Simulation summary

Formula; Space group; System; Method; Remark; Result; measured
Ga4Al4P3As5; Pm; point defect S_P (next to 2 Al and 2 Ga), substituted fraction x = 1/6; PBEsol; -; substitution energy 0.19 eV; -
MgCd2Hg3O6; Cm; -; PBEsol; -; "calculated density 8.171 g/cm3; average nearest-neighbour interatomic distance 2.127 Å; unit-cell edge length a 12.94 Å; lattice constant b 3.553 Å; length of lattice vector c 8.572 Å; cell angle beta (conventional cell) 102.4 degrees"; -
2H-Si0.5Ge0.5; -; (11-20) facet, H-passivated thin film, t = 9.9 Å; PBEsol; -; CBM depth below vacuum 3.32 eV; -
CaZn3Cu2; P6/mmm; -; r²SCAN; -; N(E) within ~0.4 eV of EF 0.414 states/eV per atom; -
CdZnIn4O8; I-4m2; point defect N_O (next to 3 In and 1 Zn), substituted fraction x = 1/16; r²SCAN; -; "unit-cell edge length a 6.441 Å; length of lattice vector c 9.102 Å; mean distance between the dopant and its 4 nearest neighbours 2.207 Å; change in cell volume per atom 0.476 %"; -
ordered Cd0.5Hg0.5Te; P3m1; (11-20) facet, 9.2 Å slab; HSE06; -; theoretical bandgap energy 1.88 eV; -
InAl3AsPSb2; Pmm2; point defect Al_In^0, 32-atom supercell; HSE06@PBE; -; "theoretical widest DOS gap near the Fermi level EF 1.113 eV; theoretical energy gap between occupied and unoccupied states 1.113 eV"; -
hexagonal zinc telluride; P63mc; (10-10) facet, 7.4 Å slab; HSE06@PBE; -; theoretical bandgap energy 2.63 eV; ZnTe (P63mc): band gap = 2.3 eV (nanostructure, micro-photoluminescence of single nanowires at room temperature)
Al3As2Sb; P3m1; (11-20) surface, 8.3 Å film; HSE06@PBE; -; theoretical bandgap energy 1.53 eV; -
GaAlPAs; Pmm2; point defect As_P^0, 32-atom supercell, referenced to the pure elements; PBEsol; -; ΔEf 0.23 eV; -
C49-titanium disilicide; -; point defect V_Si^0 (8-fold site), 30-site supercell, μ_Ti at the Ti-rich limit; PBE; doubtful: it includes the strain energy of another functional's geometry; ΔEf 0.35 eV; -
TaTi; Pm-3m; -; PET-OMat-S (machine-learned potential); -; alloy formation energy referenced to the Im-3m phases of tantalum and titanium 70.28 meV atom⁻¹; -